According to DFT (PBEsol), MgIn<sub>2</sub>SiN<sub>4</sub> (I-42m) ((001) biaxial strain, ε<sub>∥</sub> = +2.4%, ε<sub>⊥</sub> = 0) has an average electron effective mass of 0.16 m_e.
According to DFT (r2SCAN), W2CoRh (P1) has a unit-cell edge length a of 5.113 angstrom, a unit cell dimension b of 5.432 angstrom, a lattice constant c of 6.927 angstrom, a density of 15.91 g/cm³ and a nearest-neighbor distance averaged over all atoms of 2.649 angstrom.
Experimentally, unstrained B6As (R-3m) has a band gap of 3.47 eV (0 K, photoluminescence at 8-294 K). At the HSE06@PBE level, boron subarsenide (B<sub>6</sub>As) (sheared by +1.5% between the [0001] and [11-20] axes) shows a calculated band-gap energy of 3.3 eV.
At the DFT (r2SCAN) level, RuNi<sub>5</sub> (Amm2) ((010)-plane biaxial strain: +1.2%) (remark: doubtful) shows a strain energy E<sub>s</sub> of 3.759 meV atom⁻¹ and an average in-plane stress (σ<sub>xx</sub> + σ<sub>yy</sub>)/2 (tensile > 0) of 4.624 GPa.
According to MACE-MPA-0 (machine-learned potential), Ni<sub>4</sub>In<sub>3</sub> (I4/mmm) (remark: doubtful: it relaxed to a cell whose proportions differ from the given one's by over 8%) has an E<sub>f</sub> of 0.0 eV atom⁻¹.
At the DFT (PBEsol) level, ordered Al<sub>0.5</sub>Ga<sub>0.5</sub>PTe<sub>2</sub>Se<sub>2</sub> (P1) (uniaxial strain ε = -0.5% along [100]) shows a harmonic average of the effective mass of holes over crystal directions of 0.306 m_e, a strain energy E<sub>s</sub> of 0.112 meV atom⁻¹ and an applied uniaxial stress (σ > 0 for tension) of -0.238 GPa.
At the PBEsol+DMFT level, W<sub>2</sub>CrSe<sub>4</sub>Te<sub>2</sub> (P3m1) (6 GPa) shows a calculated band-gap energy of 0.5 eV.
According to hybrid DFT (HSE06), ScAgSi2 (P4/nmm) has a density of states within about 0.2 eV of the Fermi energy of 0.382 states/eV per atom.
According to DFT (r2SCAN), Pt5Au (P4/mmm) has a calculated band-gap energy of 0.0 eV.
At the DFT (PBEsol) level, FeCoGa (P3m1) shows a density of 9.078 g/cm³, a nearest-neighbor distance averaged over all atoms of 2.421 angstrom, a unit-cell edge length a of 3.979 angstrom, a lattice constant c of 4.922 angstrom and an average first-shell bond length around the Ga site of 2.551 angstrom.
According to DFT (r2SCAN), ordered Cd<sub>0.5</sub>Mg<sub>0.375</sub>Zn<sub>0.125</sub>S<sub>0.25</sub>Te<sub>0.75</sub> (Cm) (sheared by +1.5% between the [010] and [100] axes) has a calculated band-gap energy of 1.5 eV.
At the DFT (PBEsol) level, CaMgMn<sub>4</sub>O<sub>10</sub> (Amm2) (remark: not the ground state) shows an E<sub>f</sub> of -1.8 eV atom⁻¹.
At the PBEsol+DMFT level, WTiO<sub>4</sub> (I4<sub>1</sub>md) ((001)-plane biaxial strain: +2.4%) shows a calculated band-gap energy of 0.0 eV.
According to hybrid DFT (HSE06), KBiSn<sub>2</sub>O<sub>6</sub> (R3) has an E<sub>f</sub> of -1.6 eV atom⁻¹.
At the WC level, Zn<sub>7</sub>Se<sub>5</sub>Te<sub>2</sub> (R3m) shows a calculated band-gap energy of 0.6 eV.
According to RPA@r²SCAN, Ti2AuAg (Pmma) has an E<sub>f</sub> of -0.2 eV atom⁻¹.
At the DFT (PBEsol) level, CrPt<sub>4</sub>Au<sub>3</sub> (I4/mmm) shows a density of states within about 0.2 eV of the Fermi energy of 0.771 states/eV per atom, a spin polarization near the Fermi level of 25.30 % and a largest on-site spin moment of 2.720 Bohr magnetons.
According to hybrid DFT (HSE06), PbBe<sub>2</sub>ZnSe<sub>4</sub> (Pm) has a calculated band-gap energy of 1.1 eV.
According to hybrid DFT (HSE06), Nd2Zr2O7 (C2/m) (on the lattice of Gd2Zr2O7) has a net magnetization of 0.5 μ_B/atom.
According to hybrid DFT (HSE06), Ti<sub>4</sub>NiAg (P4/mmm) (remark: without LO-TO splitting) has a maximum zone-center phonon frequency (no LO-TO splitting) of 328 cm^-1.
According to DFT (r2SCAN), Sr<sub>3</sub>Zn<sub>4</sub>Si<sub>2</sub> (C2/m) has a density of states within about 0.2 eV of the Fermi energy of 0.448 states/eV per atom.
At the hybrid DFT (HSE06) level, TaW3Se8 (P-6m2) (remark: doubtful: it includes the strain energy of another functional's geometry) shows an E<sub>f</sub> of -0.7 eV atom⁻¹.
At the DFT (PBEsol) level, BaVNiP<sub>2</sub> (I-4m2) ((001)-plane biaxial strain: -1%) shows a strain energy E<sub>s</sub> of 2.005 meV atom⁻¹ and an average in-plane stress (σ<sub>xx</sub> + σ<sub>yy</sub>)/2 (tensile > 0) of -1.593 GPa.
According to hybrid DFT (HSE06), Fe2Pt3Cu2 (C2/m) has a calculated band-gap energy of 0.0 eV.
At the PET-OMat-S (machine-learned potential) level, Pb3Si13 (R3m) shows a lowest zone-centre optic mode frequency (negative when imaginary) of 22.73 cm^-1.
At the TPSS level, Pt<sub>3</sub>Co<sub>5</sub>Pd<sub>2</sub> (P3m1) shows a density of states within about 0.2 eV of the Fermi energy of 1.041 states/eV per atom, a spin polarization near the Fermi level of -66.03 % and a largest on-site spin moment of 2.059 Bohr magnetons.
At the rev-vdW-DF2 level, SbTeBr (P3m1) shows a strong-absorption onset (α = 10 μm⁻¹) of 1.593 eV, a reflectance at 589 nm of 48.32 %, a refractive index at 589 nm of 5.019, a 589 nm extinction coefficient of 1.619, a refractive index at 193 nm of 0.747 and a 193 nm extinction coefficient of 1.176.
According to hybrid DFT (HSE06), Al9In3N2 (P-3m1) (on the lattice of Sc9In3N2) has a density of states within about 0.4 eV of the Fermi energy of 0.319 states/eV per atom.
According to DFT (r2SCAN), Ba<sub>2</sub>IrPtIn<sub>4</sub> (Amm2) has a unit-cell edge length a of 8.105 angstrom, a unit cell dimension b of 4.515 angstrom, a density of 8.731 g/cm³, a nearest-neighbor distance averaged over all atoms of 2.894 angstrom and a maximum first-shell Ba–neighbour separation r<sub>max</sub> of 3.754 angstrom.
According to DFT (r2SCAN), In<sub>6</sub>MoO<sub>12</sub> (R-3) has an E<sub>f</sub> of -1.9 eV atom⁻¹.
According to DFT (r2SCAN), CsPH (C2/m) (in the unit cell of CsAsH) has a nearest-neighbor distance averaged over all atoms of 1.987 angstrom and an average first-shell bond length around the P site of 1.434 angstrom.
At the vdW-DF2 level, NbWGe (P4/nmm) (in the unit cell of ZrWGe) shows a calculated band-gap energy of 0.0 eV.